1. AuPbAsO4 [P-1, #2]: DFT-r2SCAN average volume per atom 16.3 Å³/atom
2. Ge2C3 [R3m]: HSEsol calculated bandgap 0.72 eV
3. BaCu2As2 [P4/nmm], +2.4% shear strain between [001] and [100]: DFT-r2SCAN lowest optical-branch frequency at the BZ center (negative for an imaginary mode) 56.49 cm⁻¹
4. RbScTe2 [R-3m, #166], +1% [1-100] uniaxial strain, lateral dimensions fixed: DFT-HSE06 calculated bandgap 1.66 eV
5. ZrNi2Ge [P63/mmc, #194]: DFT-HSE06 (remark: doubtful: it includes the strain energy of another functional's geometry) ΔH_f -0.68 eV atom⁻¹
6. AlBN2 [R3m]: PET-MAD-S 1.6 (machine-learned potential) average volume per atom 8.2 Å³/atom
7. Hf2PdPt5 [I4/mmm]: rSCAN D(E) averaged from about 0.4 eV below to about 0.4 eV above E_F 0.139 states/eV per atom
8. CuO [P42/mmc, #131], [100] axis strained uniaxially by -0.8%: DFT-r2SCAN (remark: without LO-TO splitting) highest phonon wavenumber at q = 0 (without LO–TO splitting) 535 cm⁻¹; vs experiment: unstrained CuO (monoclinic (tenorite), C2/c): highest zone-centre phonon 625 cm⁻¹ (powder, 300 K, Raman spectroscopy)
9. TiGe [P213, #198], at the lattice parameters of CrGe: DFT-HSE06 (remark: without LO-TO splitting) highest phonon wavenumber at q = 0 (without LO–TO splitting) 385 cm⁻¹
10. SrPd [R-3m, #166], at the lattice parameters of SrCu: DFT-r2SCAN D(E) averaged from about 0.2 eV below to about 0.2 eV above E_F 0.626 states/eV per atom, ⟨v_F⟩ 3.008 10⁵ m/s
11. Cd3HgS3Te [R3m, #160]: DFT-r2SCAN ΔH_f -0.59 eV atom⁻¹
12. In2Ga4AlP7 [Imm2]: DFT-r2SCAN effective mass of electrons 0.34 m_0
13. cotunnite HfO2 [Pnma, #62], -3% [010] uniaxial strain, lateral dimensions fixed: DFT-PBEsol (remark: without LO-TO splitting) highest phonon wavenumber at q = 0 (without LO–TO splitting) 715 cm⁻¹; vs experiment: unstrained HfO2 (P21/c): highest zone-centre phonon 773 cm⁻¹ (Raman scattering)
14. CaSn2Se3 [Immm, #71]: SG4 hole effective mass (harmonic mean over directions) 0.137 m_0
15. InCdBiBr6 [P312, #149]: r2SCAN+SOC average volume per atom 36.3 Å³/atom
16. MoAu5 [Cmmm]: DFT-PBEsol (remark: not the ground state) magnetization M 0.30 Bohr magnetons per atom